First-principles data

- SnZnSeTe, neutral Sn-on-Zn antisite in a sheet, cell size N_atoms = 36: r2SCAN meta-GGA vertical distance between the top and bottom atoms 6.022 Å, mean radial shift ⟨Δr⟩ of the defect's first neighbours (negative if inward) 0.180 Å, maximum host-atom displacement 0.742 Å
- Mg4Pd3In (P4/mmm), Sn substituting for Mg, 1 in 16: TM DOS near EF (about ±0.4 eV) 0.342 states/eV per atom
- cubic MgRuCoGe (F4̄3m), (110) slab, thickness t = 6.3 Å: r2SCAN meta-GGA (remark: doubtful: the cells may be in different spin or electronic states, so their differences needn't come from the stated change) DOS near EF (about ±0.2 eV) 0.546 states/eV per atom
- Ta3NbFe12 (Im-3m): SevenNet-0 (machine-learned potential) G_VRH 23.81 GPa, isotropic Young's modulus in the Voigt–Reuss–Hill (VRH) scheme 67.70 GPa, Γ-point frequency of the computational cell's topmost phonon branch 218.9 1/cm, formation energy referenced to the Pm3̄m phases of NbFe₃ and TaFe₃ -0.184 meV per atom, Poisson's ratio (Voigt–Reuss–Hill average) 0.422
- tetragonal Tl₂CdGeSe₄ (I4̄2m), (001) slab, thickness t = 6.7 Å: DFT (PBEsol) electron work function 5.36 eV
- RbCl2F (Cm), O substituting for F, 1 in 9: r²SCAN0 (remark: doubtful) theoretical width of the largest electronic gap close to EF 3.121 eV
- hexagonal Gd₂Ni₁₂As₇ (P6̄), Lu dopant on a Gd site (15-fold site), 1/4 substitution: DFT (PBEsol) ΔE_sub 0.35 eV
- La2Rh2Bi, (100) film, about 8 Å thick (on the ordered crystal's own axes): DFT (PBEsol) lattice parameter a 3.901 Å, lattice parameter b 7.683 Å, vertical distance between the top and bottom atoms 6.350 Å
- Ti3Ru2 (P4/mmm), (101) surface, 6.0 Å film: r²SCAN+rVV10 electron work function 3.90 eV
- monoclinic Ba₂Cu₂Cd₂S₅ (C2/m), Zn dopant on a Cu site, 1/6 substitution: r²SCAN+rVV10 theoretical width of the largest electronic gap close to EF 0.689 eV, theoretical energy separation between the highest filled and lowest empty states 0.000 eV; vs experiment: undoped Ba2Cu2Cd2S5 (C2/m): band gap 2.21 eV (UV-vis diffuse reflectance)
- HfTi2Si2 (P4/mbm), neutral C interstitial, 30-atom cell, from the pure elements: PET-OMat-S (machine-learned potential) formation energy 0.24 eV
- NbSiSe (P4/nmm): DFT-LDA DOS near EF (about ±0.4 eV) 0.438 states/eV per atom
- monoclinic Ti₈AlSb₂ (C2/m), (001) slab, thickness t = 12.7 Å: r2SCAN meta-GGA DOS near EF (about ±0.2 eV) 1.122 states/eV per atom
- monoclinic gadolinium niobate (C2/c): DFT-LDA magnetization M 1.17 μ_B/atom
- MgNbPt2 (P4/mmm), neutral H interstitial, 32-atom cell, from the pure elements: HSE06 hybrid DFT (remark: doubtful: it includes the strain energy of another functional's geometry) formation energy 0.24 eV
- YAl2InN4 (P2/m): HSE06 hybrid DFT avg. distance from Al to its 6 NNs 2.112 Å